First-principles data

We ran OFR2 on MgNiO2 (I41/amd) (+2% biaxial strain in the (001) plane, other dimensions held) (remark: not the ground state) and found that its net spin moment is 0.5 μB/atom.
When Ba4CuAu3 (P-6m2) is calculated with HSE06 hybrid DFT, the cell volume per atom is 41 Å^3/atom.
When Al2As3B2P (Cm) is calculated with PBEsol+D3, the electron effective mass is 0.28 m_0.
We ran PBEsol+SOC on FeI4Na (I-4) and found that its max. atomic spin moment m_s is 3.465 μB and its maximum absolute m_orb over all atomic sites is 0.131 μB.
We ran r2SCAN meta-GGA on CaF6LiSc (P-6) (remark: doubtful) and found that its directional harmonic mean hole mass ⟨1/m_h*⟩⁻¹ is 5.550 m_0.
When Ce3NaRb2S6 (C2/m) is calculated with HSE03, the cell volume per atom is 29 Å^3/atom.
When AgAuI2 (P63/mmc) is calculated with r2SCAN meta-GGA, the static dielectric constant κ is 7.
We ran r2SCAN meta-GGA on MgMn5SSe5 (Cm) (remark: not the ground state) and found that its max. atomic spin moment m_s is 4.607 μB.
We ran r2SCAN meta-GGA on Ba2O6TlV (I4/m) (on the lattice of Ba2TlNbO6) (remark: doubtful; without LO-TO splitting) and found that its top zone-centre optical mode is 674 cm^-1.
We ran HSE06 hybrid DFT on B2BaHfO6 (R-3) and found that its electron effective mass is 1.17 m_0.
We ran r2SCAN meta-GGA on pyrite-type platinum diantimonide (remark: without LO-TO splitting) and found that its top zone-centre optical mode is 200 cm^-1. As measured, it has a highest zone-centre phonon of 202 cm⁻¹ (single crystal, 295 K, far-infrared reflectivity).
When rocksalt lead selenide (+1.8% shear strain between [001] and [110]) is calculated with optB88-vdW, the strain energy E_s is 0.497 meV/atom and the shear stress σ_s is 0.301 GPa.
When BaNiSn3 (I4mm) (-1% biaxial strain in the (001) plane) is calculated with HSE06 hybrid DFT, the calculated energy gap is 0.0 eV.
When CuSc2O (R3m) is calculated with SevenNet-l3i5 (machine-learned potential) (remark: doubtful: it relaxed to a cell whose proportions differ from the given one's by over 8%), the cell volume per atom is 16 Å^3/atom.
We ran DFT (PBEsol) on CIn2S (I-42d) and found that its directional harmonic mean hole mass ⟨1/m_h*⟩⁻¹ is 0.170 m_0, its G_Hill is 37.76 GPa, its E_VRH is 98.80 GPa, its elastic stiffness constant C11 is 119.0 GPa and its elastic stiffness constant C12 is 69.68 GPa.
We ran DFT (PBEsol) on AuH2Li (R-3m) (-3% uniaxial strain along [11-20]) (remark: without LO-TO splitting) and found that its top zone-centre optical mode is 2000 cm^-1.
We ran HISS on Ag2S4SiZn (I-4) (+0.8% uniaxial strain along [110]) and found that its softest optical mode frequency at q = 0 (negative if unstable) is 41.14 cm^-1.
When C3Ca3Se (Cmmm) is calculated with r2SCAN meta-GGA, the formation energy is -0.8 eV/atom.
When GaLiO4Zn2 (I-42m) is calculated with DFT (PBEsol), the cell volume per atom is 11 Å^3/atom.
When Re2MoS5Se (Cm) is calculated with SCAN+rVV10, the directional harmonic mean hole mass ⟨1/m_h*⟩⁻¹ is 1.624 m_0.
We ran HISS on GeN2Nb4P (P-6m2) and found that its mean density of states in a window of roughly ±0.2 eV centred on E_F is 0.388 states/eV per atom.
When Cu2In (Cmcm) (at 2 GPa) is calculated with r2SCAN meta-GGA (remark: without LO-TO splitting), the top zone-centre optical mode is 220 cm^-1.
We ran DD-r²SCANH+SOC on Cd5Se3Te2 (Imm2) (-1.6% biaxial strain in the (010) plane) and found that its calculated energy gap is 1.4 eV. As measured, CdSe0.6Te0.4 (hexagonal, P63mc) has a band gap of 1.55 eV (film, optical absorption).
We ran r²SCAN+D4 on BaPO3 (R3m) and found that its formation energy is -2.5 eV/atom.